Simulation summary

At the GGA-PBEsol level, In2NAs (P-4m2, tetragonal) shows a ρ_calc of 6.254 g/cc, an average nearest-neighbor distance of 2.325 Å, a cell parameter a of 3.905 Å, a unit-cell edge length c of 5.547 Å and an average distance between As and its 4 nearest neighbours of 2.568 Å.
According to GGA-PBE, EuCd2Sb2 (P-3m1) has a ρ_calc of 6.802 g/cc, an average nearest-neighbor distance of 2.998 Å, a cell parameter a of 4.787 Å, a unit-cell edge length c of 7.630 Å and an average distance between Sb and its 7 nearest neighbours of 3.104 Å. In the lab, it shows a = 4.683 Å (single crystal, single-crystal X-ray diffraction).
At the GGA-PBEsol level, Ti2Nb2Si3Pd (Pmmm, orthorhombic) shows a ρ_calc of 6.625 g/cc, an average nearest-neighbor distance of 2.606 Å, a cell parameter a of 3.561 Å, a b lattice parameter of 4.261 Å, a unit-cell edge length c of 7.802 Å and an average distance between Nb and its 12 nearest neighbours of 2.770 Å.
According to GGA-PBEsol, Mo2TiVSi4 (Pmm2, orthorhombic) has a ρ_calc of 5.922 g/cc, an average nearest-neighbor distance of 2.534 Å, a cell parameter a of 2.907 Å, a b lattice parameter of 7.688 Å, a unit-cell edge length c of 5.057 Å and an average distance between Mo and its 10 nearest neighbours of 2.689 Å.
At the GGA-PBE level, Li2SrTaNbO7 (I4mm, tetragonal) ((1,1) superlattice) shows a ρ_calc of 5.561 g/cc, an average nearest-neighbor distance of 2.044 Å, a cell parameter a of 3.978 Å, a unit-cell edge length c of 18.39 Å, an average distance between Ta and its 6 nearest neighbours of 1.997 Å and an average distance between Nb and its 6 nearest neighbours of 2.000 Å.
At the GGA-PBEsol level, ordered Zr0.5Ti0.5O2 (P21212, orthorhombic) shows a ρ_calc of 4.985 g/cc, an average nearest-neighbor distance of 1.955 Å, a cell parameter a of 4.729 Å, a b lattice parameter of 5.081 Å, a unit-cell edge length c of 5.631 Å and an average distance between Zr and its 6 nearest neighbours of 2.092 Å. As measured, Zr0.5Ti0.5O2 (orthorhombic, Pbcn) has a density of 5.15 g/cm³ (theoretical density from unit cell).
At the GGA-PBE level, Ga6As4BiSb (P-4m2, tetragonal) ((1,1) superlattice) shows a ρ_calc of 5.523 g/cc, an average nearest-neighbor distance of 2.551 Å, a cell parameter a of 4.206 Å, a unit-cell edge length c of 17.82 Å, an average distance between Bi and its 4 nearest neighbours of 2.711 Å and an average distance between Sb and its 4 nearest neighbours of 2.645 Å.
At the PBE+D3(BJ) level, ZrSnSe2S2 (P2/m, monoclinic) ((4,4) superlattice) shows a ρ_calc of 5.034 g/cc, an average nearest-neighbor distance of 2.626 Å, a cell parameter a of 6.561 Å, a b lattice parameter of 3.687 Å, a unit-cell edge length c of 23.57 Å and a conventional unit cell angle β of 91.68 deg.